Simulation summary

Calculations on orthorhombic Sc2GeS4 (No. 46) with r²SCAN yield a shear modulus of 35 GPa and a Young's modulus of 85 GPa. Calculations on trigonal barium ruthenate (No. 150) with r²SCAN yield a shear modulus of 32 GPa and a Young's modulus of 85 GPa. With r²SCAN, we obtain for Ge3SiO8 (I-42m) a shear modulus of 45 GPa and a Young's modulus of 110 GPa. With r²SCAN, we obtain for Zr2MnFeSi2 (Pmc21) a shear modulus of 90 GPa and a Young's modulus of 222 GPa. Calculations on rhombohedral BaGe6 (No. 166) with r2SCAN+rVV10 yield a shear modulus of 42 GPa and a Young's modulus of 102 GPa. With r²SCAN, we obtain for hexagonal FeWN2 (No. 186) a shear modulus of 116 GPa and a Young's modulus of 307 GPa. With r²SCAN, we obtain for tetragonal Ba4Mo3O10 (No. 139) a shear modulus of 72 GPa and a Young's modulus of 186 GPa. Calculations on tetragonal Ti2TcFe (No. 123) with r²SCAN yield a shear modulus of 59 GPa and a Young's modulus of 157 GPa. Calculations on rhombohedral K3Sc4Te8 (No. 166) with r2SCAN+rVV10 yield a shear modulus of 17 GPa and a Young's modulus of 42 GPa. With r²SCAN, we obtain for SrB2O4 (Pbcn) a shear modulus of 39 GPa and a Young's modulus of 100 GPa. Calculations on monoclinic LiCuO2 (No. 12) with r2SCAN+U+rVV10 yield a shear modulus of 47 GPa and a Young's modulus of 118 GPa. With r²SCAN, we obtain for rhombohedral LaNi4 (No. 166) a shear modulus of 42 GPa and a Young's modulus of 113 GPa. Calculations on orthorhombic BeAl2SiO6 (No. 63) with r²SCAN yield a shear modulus of 148 GPa and a Young's modulus of 363 GPa. With r²SCAN, we obtain for Pt7Al (Fm-3m) a shear modulus of 67 GPa and a Young's modulus of 185 GPa. With r2SCAN+rVV10, we obtain for Nb2Sn3C (P-3m1) a shear modulus of 20 GPa and a Young's modulus of 56 GPa. With r²SCAN, we obtain for Ni3In2Sn (P-6m2) a shear modulus of 57 GPa and a Young's modulus of 149 GPa. Calculations on tetragonal Na2Th2Ir5Si5 (No. 129) with r2SCAN+rVV10 yield a shear modulus of 44 GPa and a Young's modulus of 110 GPa. With r2SCAN+rVV10, we obtain for KSc3O5 (C2/m) a shear modulus of 42 GPa and a Young's modulus of 102 GPa. Calculations on monoclinic B2TeF6 (No. 5) with r2SCAN+rVV10 yield a shear modulus of 7 GPa and a Young's modulus of 17 GPa. Calculations on tetragonal zirconium silicon selenide (No. 139) with r2SCAN+rVV10 yield a shear modulus of 53 GPa and a Young's modulus of 123 GPa. Calculations on orthorhombic Bi5O7I with r2SCAN+rVV10 yield a shear modulus of 24 GPa and a Young's modulus of 57 GPa. With r2SCAN+rVV10, we obtain for trigonal InGeSe3 (No. 162) a shear modulus of 18 GPa and a Young's modulus of 45 GPa. Calculations on tetragonal CaNi4Sb2 (No. 140) with r²SCAN yield a shear modulus of 34 GPa and a Young's modulus of 95 GPa. Calculations on triclinic La4Sc4PS10Cl (No. 1) with r²SCAN yield a shear modulus of 36 GPa and a Young's modulus of 93 GPa. With r2SCAN+rVV10, we obtain for rhombohedral Bi2ZnTe2S2 (No. 166) a shear modulus of 18 GPa and a Young's modulus of 45 GPa. Calculations on TaNbN2 (P-6m2) with r²SCAN yield a shear modulus of 222 GPa and a Young's modulus of 549 GPa. Calculations on orthorhombic Ti2Si3S (No. 63) with r²SCAN yield a shear modulus of 105 GPa and a Young's modulus of 251 GPa. With r2SCAN+rVV10, we obtain for Sn (Cmcm) a shear modulus of 20 GPa and a Young's modulus of 51 GPa. In experiments on Sn (I41/amd), the Young's modulus is 50 GPa. In experiments on Sn (tetragonal, I41/amd), the shear modulus is 20.4 GPa (polycrystal). Calculations on trigonal ordered BaGe1.5Si0.5 (No. 164) with r2SCAN+rVV10 yield a shear modulus of 35 GPa and a Young's modulus of 85 GPa. With r²SCAN, we obtain for tetragonal Sr2Cu2CoO2S2 (No. 139) a shear modulus of 45 GPa and a Young's modulus of 115 GPa. Calculations on rhombohedral Li2HgSn2F12 (No. 148) with r2SCAN+rVV10 yield a shear modulus of 25 GPa and a Young's modulus of 65 GPa. With r²SCAN, we obtain for triclinic Zr6Ge2Si9P (No. 2) a shear modulus of 82 GPa and a Young's modulus of 202 GPa.